Computed values

Q: What does PBE give for LiAg2Sn [Fm-3m] (on the lattice of LiPd2Sn)?
A: The average DOS within approximately ±0.2 eV of the Fermi level is 0.204 states/eV per atom and the average Fermi velocity is 13.10 10⁵ m/s.

Q: What does LDA give for WRe₇ [Pmmm]?
A: The average DOS within approximately ±0.2 eV of the Fermi level is 0.824 states/eV per atom.

Q: What does PBE give for YRuB [P6̄2m] (remark: doubtful)?
A: The average DOS within approximately ±0.2 eV of the Fermi level is 0.734 states/eV per atom.

Task: estimate the PBE result for Pb₃CdTaP₄ [P4̄3m] (at p = 8 GPa).
Answer: average DOS within approximately ±0.2 eV of the Fermi level 0.533 states/eV per atom

Q: What does revPBE give for Ni₄HCl [P1̄] (using the V₄HCl cell parameters)?
A: The average DOS within approximately ±0.2 eV of the Fermi level is 1.376 states/eV per atom, the near-EF spin polarization is -77.09 % and the largest local spin magnetic moment μ_spin is 0.770 Bohr magnetons.

Q: What does r2SCAN give for L12 NbIr₃ (at p = 7.5 GPa)?
A: The average DOS within approximately ±0.2 eV of the Fermi level is 0.336 states/eV per atom and the average Fermi velocity is 6.696 10⁵ m/s.

Q: What does LDA give for TiCo₂Hg [Fm3̄m] (remark: doubtful)?
A: The average DOS within approximately ±0.2 eV of the Fermi level is 0.355 states/eV per atom.

Task: estimate the PBE result for RhCu [P-6m2].
Answer: average DOS within approximately ±0.2 eV of the Fermi level 1.310 states/eV per atom, average Fermi velocity 2.832 10⁵ m/s, near-EF spin polarization -14.70 % and largest local spin magnetic moment μ_spin 0.252 Bohr magnetons

Task: estimate the PBEsol+SOC result for ScCd [Pm3̄m] (using the ScAg cell parameters).
Answer: average DOS within approximately ±0.2 eV of the Fermi level 1.079 states/eV per atom and average Fermi velocity 3.143 10⁵ m/s

Q: What does rev-vdW-DF2 give for Cd₃BN₃ [P4/mmm]?
A: The average DOS within approximately ±0.2 eV of the Fermi level is 0.082 states/eV per atom.

Task: estimate the LDA result for Sc₃CoC₄ [Immm] (-2% axial strain in the [100] direction).
Answer: average DOS within approximately ±0.2 eV of the Fermi level 0.388 states/eV per atom, strain energy 3.611 meV/atom and uniaxial stress (+ tensile, − compressive) -5.420 GPa

Task: estimate the LDA result for NiAl [R3̄m] (optimized from the CuPt prototype).
Answer: average DOS within approximately ±0.2 eV of the Fermi level 0.400 states/eV per atom and average Fermi velocity 6.285 10⁵ m/s

Q: What does optB88-vdW give for PdMoTe₄ [P2/m]?
A: The average DOS within approximately ±0.2 eV of the Fermi level is 0.779 states/eV per atom.

Q: What does revPBE give for isoferroplatinum (FePt₃) (remark: not the ground state)?
A: The average DOS within approximately ±0.2 eV of the Fermi level is 1.014 states/eV per atom, the average Fermi velocity is 3.269 10⁵ m/s, the near-EF spin polarization is -33.86 % and the largest local spin magnetic moment μ_spin is 3.363 Bohr magnetons.
Experiment gives FePt3 (Pm-3m) an ordered moment of 3.3 μB (for Fe).

Task: estimate the PBEsol result for WC [Cmcm] (using the WB cell parameters).
Answer: average DOS within approximately ±0.2 eV of the Fermi level 0.445 states/eV per atom and average Fermi velocity 6.224 10⁵ m/s

Q: What does LDA give for cubic perovskite CaFeO₃?
A: The average DOS within approximately ±0.2 eV of the Fermi level is 0.243 states/eV per atom, the near-EF spin polarization is -34.51 % and the largest local spin magnetic moment μ_spin is 2.306 Bohr magnetons.
Experiment gives CaFeO3 (Pnma) an ordered moment of 3.5 μB (for Fe, the larger of two Fe moments, in a spiral model, at 15 K, by neutron diffraction, on a powder).